Computed values

TiTaCN (P3m1, #156), on the lattice of ZrTaCN | WC | electronic density of states near the Fermi level (within about 0.2 eV): 0.303 states/eV per atom | average band velocity magnitude at E_F: 3.815 10⁵ m/s
half-Heusler TiNiSn | PBE | conduction-band effective mass: 0.76 m0; vs lab value: electron mass 1.9 m_e (half-Heusler, polycrystal, 1.3e+19 carriers per cm³, 298 K, density-of-states, derived from Seebeck coefficient and carrier density, minor Ti6Sn5 and Sn phases, Seebeck and Hall)
NbSiC₂ (R3m, #160) | PET-OMAD-S (machine-learned potential) | elastic constant C44: 45.92 GPa | VRH Poisson's ratio: 0.328 | longitudinal sound velocity v_l (polycrystalline): 7.767 km/s | transverse acoustic velocity v_T in polycrystalline form: 3.933 km/s | elastic-constant Debye temperature T_D: 570.6 K
TiSi₂C₃ (P3m1, #156) | LDA | hole eff. mass (directional harmonic avg.): 0.689 m0
indium aluminum phosphide (InAlP₂) (P4̄m2, #115) | HSE06@PBE | calculated electronic band gap: 2.14 eV; vs lab value: In0.5Al0.5P (zincblende random alloy, F-43m): smallest direct gap 2.6 eV (film, low-temperature optical absorption)
AlTaC2 (R-3m) | PET-MAD-S 1.6 (machine-learned potential) | cell volume per atom: 10.4 Å³/atom
B1 CsH | rSCAN | conduction-band effective mass: 0.46 m0
rocksalt LiCl (Fm3̄m, #225) | r2SCAN | conduction-band effective mass: 0.46 m0
B2 TiRu (Pm3̄m, #221), +1% biaxial strain in the (110) plane | PBEsol | lowest optical-branch frequency at the BZ center (negative for an imaginary mode): 218.6 cm⁻¹ | EPC constant λ: 0.141 | electron MFP at room temperature: 33.23 nm
Ga₂AlP₂As (P3m1, #156) | MACE-MPA-0 (machine-learned potential) | G_Hill: 40.21 GPa | Young's modulus (Voigt–Reuss–Hill average): 103.7 GPa | elastic constant C11: 143.4 GPa | elastic constant C12: 57.44 GPa | elastic constant C13: 45.66 GPa | elastic constant C33: 154.5 GPa
rocksalt SrS, at 8 GPa | PBEsol | cell volume per atom: 23.6 Å³/atom; vs lab value: SrS (Fm-3m) at ambient pressure: volume 27.14 Å³/atom (diffraction)
cadmium chloride (CdCl₂) (R3̄m, #166), +0.8% uniaxial strain along [11-20] | PBE+D4 | lowest optical-branch frequency at the BZ center (negative for an imaginary mode): 125.3 cm⁻¹